Compound; Space group; System; Method; Remark; Result; measured
monoclinic Ag₆Pd₂Mg; No. 12; -; EAM (force field); -; volume per atom 17 A^3/atom; -
hexagonal Pd₆SrSi₄; No. 187; Ag substitutional on Pd (Ag_Pd) (12-fold site), 1 in every 18 substituted; PET-OMat-S (machine-learned potential); -; ΔE_sub 1.4 eV; -
hexagonal AgSrP; No. 194; (112̄0) face, 6.5 Å slab; DFT-PBEsol; -; γ_surf 1.1 J/m²; -
Pb10Mg2Te5Se6S; I4mm; -; DFT-PBEsol; doubtful: the cell and its end members may not have kept one structure; excess enthalpy over a mechanical mixture of P4/mmm Pb₅MgSe₃S₃ and P4/mmm Pb₅MgTe₃Se₃ 3.990 meV/atom; -
orthorhombic PdLi₂Au₄; No. 71; -; DFT-r2SCAN; -; ΔH_f -0.4 eV per atom; -
La2NiZnO6; C2/m; neutral O vacancy (5-fold site), 40-atom cell; DFT-r2SCAN; -; "theoretical maximum gap around the Fermi energy 0.209 eV; theoretical E_LUMO − E_HOMO 0.000 eV"; -
hexagonal Zn₃PtY₃Si₂; No. 189; (101̄0) face, 17.6 Å slab; DFT (LDA); -; D(E) averaged from about 0.2 eV below to about 0.2 eV above E_F 0.438 states/eV per atom; -
monoclinic ZnRuCa; No. 12; La substitutional on Ca (La_Ca), 1 in every 12 substituted; DFT-PBEsol; -; D(E) averaged from about 0.4 eV below to about 0.4 eV above E_F 0.649 states/eV per atom; -
monoclinic Sn₂Si₅; No. 12; P substitutional on Si (P_Si) (site 2 of 5), 1 in every 30 substituted; r2SCAN+rVV10; -; ΔE_sub 0.5 eV; -
BaFeP; P4/nmm; neutral Ba vacancy, 24-atom cell, from the pure elements; TM; doubtful: it includes the strain energy of another functional's geometry; ΔE_f 2.4 eV; -
tetragonal AlRh₅Mg₂B₂; No. 127; Ni substitutional on Rh (Ni_Rh) (4-fold site), 5% Ni doping; DFT-r2SCAN; -; "cell parameter a 9.295 angstrom; cell length c 2.907 angstrom; mean dopant–neighbour distance over the 4 closest atoms 2.171 angstrom; relative variation of the volume per atom -0.644 %"; -
Y3AgZn2; P4/mmm; -; r2SCAN+rVV10; -; volume per atom 23 A^3/atom; -
tetragonal IrMn₂Hf₃; No. 123; (101) face, 12.0 Å slab; DFT (LDA); -; "D(E) averaged from about 0.2 eV below to about 0.2 eV above E_F 0.649 states/eV per atom; spin polarisation near the Fermi level -16.06 %; largest atomic spin magnetic moment 3.890 μB"; -
rhombohedral Co₆Nb₂Ta₅; No. 166; (101̄1) face, 8.4 Å slab; r2SCAN+rVV10; -; workfunction 4.3 eV; -
tetragonal Al₃FeMn₂; No. 123; (110) face, 6.0 Å slab; vdW-DF; -; magnetic moment 1.1 μ_B/atom; -
hexagonal strontium telluride; No. 194; (101̄0) face, 11.9 Å slab; vdW-DF2; doubtful: it includes the strain energy of another functional's geometry; γ_surf 0.6 J/m²; -
sinoite (disilicon dinitride oxide); -; Na substitutional on Si (Na_Si), 1 in every 12 substituted; DFT-PBEsol; -; ΔE_sub 9.7 eV; -
orthorhombic yttrium nickelate; No. 62; -; DFT-PBEsol; -; "D(E) averaged from about 0.4 eV below to about 0.4 eV above E_F 0.302 states/eV per atom; spin polarisation near the Fermi level -2.41 %; largest atomic spin magnetic moment 0.608 μB"; YNiO3 (monoclinic distorted perovskite, insulating state, P21/c): ordered moment 0.7 μB (powder, for Ni)
tetragonal GaV₂Ta; No. 123; Sn substitutional on Ga (Sn_Ga), 12.5% Sn doping; OFR2; -; D(E) averaged from about 0.4 eV below to about 0.4 eV above E_F 0.859 states/eV per atom; -
YHfNi; P4/nmm; -; DFT-PBEsol; -; D(E) averaged from about 0.4 eV below to about 0.4 eV above E_F 0.885 states/eV per atom; -
rhombohedral Al₆Ge₅; No. 167; Mo substitutional on Al (Mo_Al), 1 in every 24 substituted; DFT-PBEsol; -; ΔE_sub 1.6 eV; -
CuCd2GaS4; Cm; neutral Cu vacancy, 32-atom cell, from the pure elements; DFT-PBEsol; -; ΔE_f 1.0 eV; -
tetragonal Ga₃Pt₄MgSr₂; No. 115; neutral Ga monovacancy (V_Ga) (8-fold site), cell size N_atoms = 40; DFT-PBEsol; -; D(E) averaged from about 0.4 eV below to about 0.4 eV above E_F 0.409 states/eV per atom; -
Fe2Co3; -; (0001) film, about 8 Å thick ({111} on the underlying cubic axes); N12; -; magnetic moment 2.0 μ_B/atom; -
BaYBi; I4/mmm; (100) surface, 9.8 Å film; DFT-r2SCAN; -; D(E) averaged from about 0.2 eV below to about 0.2 eV above E_F 1.116 states/eV per atom; -
rhombohedral Zn₃Cd₄Se₂Te₅; No. 160; neutral Cd monovacancy (V_Cd) (next to 1 Se and 3 Te), cell size N_atoms = 42; DFT-r2SCAN; -; "average outward displacement of the defect's nearest neighbors -0.309 angstrom; largest displacement magnitude among host-lattice atoms 0.336 angstrom"; -
SbSeCl; -; Br substitutional on Cl (Br_Cl) in a sheet, 1 in every 12 substituted; r2SCAN+D3(BJ); -; "theoretical maximum gap around the Fermi energy 1.587 eV; theoretical E_LUMO − E_HOMO 1.587 eV"; -
trigonal InBSb₂; No. 156; (112̄0) face, 6.1 Å slab; DFT-PBEsol; -; D(E) averaged from about 0.2 eV below to about 0.2 eV above E_F 0.195 states/eV per atom; -
CoNi2Se4; C2/m; (010) surface, 5.4 Å film; DFT-HSE06; -; theoretical energy band gap 0.0 eV; -
cubic Ta₂BaKO₆; No. 225; neutral K interstitial (Kᵢ), cell size N_atoms = 30; DFT-PBEsol; -; D(E) averaged from about 0.4 eV below to about 0.4 eV above E_F 0.181 states/eV per atom; -
rhombohedral HfScN₂; No. 166; neutral Hf monovacancy (V_Hf), supercell size: 28 atoms, reference: pure elements; DFT-r2SCAN; -; ΔE_f 3.1 eV; -
Ca2AsI; R-3m; -; DFT-r2SCAN; -; theoretical lowest direct band-gap energy E_dir 2.191 eV; -